Calculations on EuF3 [No. 62] with r2SCAN+rVV10 yield a unit-cell edge length a of 6.624 angstrom, a b-axis lattice constant of 6.990 angstrom and a unit-cell parameter c of 4.338 angstrom. In the lab, EuF3 (Pnma) shows a = 6.623, b = 7.018, c = 4.396 Å (293 K, X-ray diffraction, on the paper's own axes).

Calculations on In2Li2SiSe6 [No. 9] with r2SCAN0 yield a unit-cell edge length a of 12.711 angstrom, a b-axis lattice constant of 7.432 angstrom, a unit-cell parameter c of 12.648 angstrom and an angle β between lattice vectors a and c of 109.68 deg. Experiment gives it a = 12.621, b = 7.379, c = 12.58 Å (single crystal, 296 K, single-crystal diffraction, on the paper's own axes).

With r2SCAN+D4, we obtain for LuSi [No. 63] a unit-cell edge length a of 4.123 angstrom, a b-axis lattice constant of 10.203 angstrom and a unit-cell parameter c of 3.741 angstrom. Experimentally, it has a = 4.15, c = 3.75 Å (on the paper's own axes).

With PBE+D3, we obtain for GdLiF4 [No. 88] a unit-cell edge length a of 5.228 angstrom and a unit-cell parameter c of 10.999 angstrom.

Calculations on defect chalcopyrite Ga2ZnSe4 with vdW-DF-cx yield a unit-cell edge length a of 5.517 angstrom and a unit-cell parameter c of 10.891 angstrom. Experiment gives it a = 5.496, c = 10.99 Å (thiogallate).

Calculations on xenotime YbPO4 with PBE0 yield a unit-cell edge length a of 6.844 angstrom and a unit-cell parameter c of 5.967 angstrom. Measurements on YbPO4 (I41/amd) find a = 6.824, c = 5.98 Å (zircon).

Calculations on spinel V2CuS4 with r2SCAN+rVV10 yield a unit-cell edge length a of 9.822 angstrom. In the lab, it shows a = 9.824 Å (spinel).

Calculations on β-Ga2O3 with DFT (r2SCAN) yield a unit-cell edge length a of 12.264 angstrom, a b-axis lattice constant of 3.043 angstrom, a unit-cell parameter c of 5.810 angstrom and an angle β between lattice vectors a and c of 103.78 deg. Experiment gives it a = 12.226, b = 3.039, c = 5.808 Å (295 K, powder X-ray diffraction, on the paper's own axes).